{"formula": "(010) BaNCSCl surface", "sg": "P2_1/m", "case": "11.4 Å thick layer", "xc": "HSE06@PBE", "electron affinity [eV]": 1.12}
{"formula": "gallium(III) phosphide (GaP)", "case": "(110) facet, 5.8 Å thick layer", "xc": "PBEsol+D3(BJ)", "electron affinity [eV]": 5.07, "experimental value": "electron affinity 3.74 eV ((110) face, photoemission ionisation energy less the band gap)"}